Computed values

Formula  Space group  Case  Theory  Volume [Å³/atom]  observed
TaPt₂Cu  Pmmm  -  PET-OMat-S (machine-learned potential)  15  -
Ba₂SrNP  P4/mmm  -  PET-MAD-S 1.6+D3(BJ) (machine-learned potential)  28  -
In₂Ga₂As₃Sb  P3m1  -  DFT (PBEsol)  27  -
AgCu₇  Fm-3m  -  PET-OMat-S (machine-learned potential)  13  -
BeSO₄  I-4  -  DFT (PBEsol)  12  volume = 11.59 Å³/atom (diffraction)
CdHgZn2S4  P3m1  -  PET-OMAD-S+D3(BJ) (machine-learned potential)  21  -
SnTe₂  I4/mmm  -  rVV10  33  -
Rb₂TlI₃  Immm  biaxial ε∥ = -1.5%, (001) plane  HISS+SOC  47  -